{"compound": "ordered MgIn₁.₅Ga₀.₅O₄", "space_group": "R-3m, #166", "system": "in the Cd₂In₃GaO₈ lattice", "method": "r2SCAN+D4", "calculated band gap [eV]": 2.25}
{"compound": "SrCuO₆I", "space_group": "P312, #149", "system": "ε = +1.5% along [1-100], all other strain components zero", "method": "r2SCAN+D4", "largest spin moment on one atom [μB]": 1.012, "energy relative to the unstrained cell [meV/atom]": 1.919, "uniaxial stress, positive in tension [GPa]": 3.004}
{"compound": "BaCu₂Al", "space_group": "R-3m, #166", "system": "[0001] axis strained uniaxially by +1.5%", "method": "r2SCAN+D3(BJ)", "calculated band gap [eV]": 0.00}
{"compound": "ordered Ba₀.₅Sr₀.₅LaAu₂Sn₂", "space_group": "C2/m, #12", "method": "PBEsol", "mean distance from Ba to its 14 nearest neighbours [Å]": 3.698, "mean distance from Sr to its 14 nearest neighbours [Å]": 3.685}
{"compound": "PdAg₃", "space_group": "I4/mmm, #139", "method": "vdW-DF3-opt2", "remark": "doubtful", "mean Fermi velocity [10⁵ m/s]": 10.30}
{"compound": "SrMgAg₅", "space_group": "I-4m2, #119", "system": "[001] axis strained uniaxially by -1.5%", "method": "r²SCAN", "mean transverse strain [%]": 0.394}
{"compound": "Au₂CrO₂", "space_group": "P-3m1, #164", "method": "PBEsol+U", "volume [Å³ per atom]": 12.9}
{"compound": "copper germanium telluride", "space_group": "Imm2, #44", "method": "r²SCAN", "lattice constant a [Å]": 4.288, "lattice constant b [Å]": 12.65, "lattice constant c [Å]": 5.932, "density [g/cm³]": 6.013, "mean distance to the nearest neighbour [Å]": 2.567, "measured": "a = 4.212 Å (X-ray powder diffraction, on the paper's own axes); Cu2GeTe3 (phase not stated): density 5.92 g/cm³"}
{"compound": "Cd₂Au₃Si", "space_group": "R-3m, #166", "system": "in the Cd₂Ni₃Si lattice", "method": "r²SCAN", "lowest optical phonon at the zone centre (negative if imaginary) [cm⁻¹]": -82.92}
{"compound": "ordered KIn₀.₅Ga₀.₅H₂", "space_group": "Amm2, #38", "method": "LDA", "highest zone-centre vibration of the computed cell [cm⁻¹]": 1607, "energy of mixing from KGaH2 and KInH2 in the Cmcm structure [meV/atom]": 5.400}
{"compound": "Ba₂MgSe₂I₂", "space_group": "I4/mmm, #139", "method": "PBEsol+D3(BJ)", "remark": "doubtful: it includes the strain energy of another functional's geometry", "energy of formation [eV per atom]": -1.89}
{"compound": "HfPtSSe3", "space_group": "P3m1", "system": "at 3 GPa", "method": "r2SCAN+D3(BJ)", "lattice constant a [Å]": 3.661, "lattice constant c [Å]": 11.01, "density [g/cm³]": 8.353, "mean distance to the nearest neighbour [Å]": 2.530, "shortest distance from Se to its first shell of neighbours [Å]": 2.489, "longest distance from Se to its first shell of neighbours [Å]": 2.653}
{"compound": "Ti4Mo", "space_group": "I4/m", "method": "r²SCAN", "resistivity times mean free path, ρλ (along c) [10⁻¹⁶ Ω m²]": 5.391}
{"compound": "aluminum antimonate", "space_group": "Cmcm, #63", "method": "LAK", "remark": "doubtful: it includes the strain energy of another functional's geometry", "energy of formation [eV per atom]": -2.15}
{"compound": "TiTaCu", "space_group": "P4/nmm, #129", "method": "r²SCAN", "volume [Å³ per atom]": 15.5}
{"compound": "Au2ZnSiSe2S2", "space_group": "C2", "method": "HSE06", "remark": "doubtful: it relaxed to a cell whose proportions differ from the given one's by over 8%", "bulk modulus [GPa]": 35}